formula & system & functional & V/N [Å³ per atom] & measured \\
\hline
1T'-molybdenum ditelluride & +0.5% uniaxial strain along [010] & rev-vdW-DF2 & 25.5 & unstrained MoTe2 (P63/mmc): volume 24.96 Å³/atom (diffraction) \\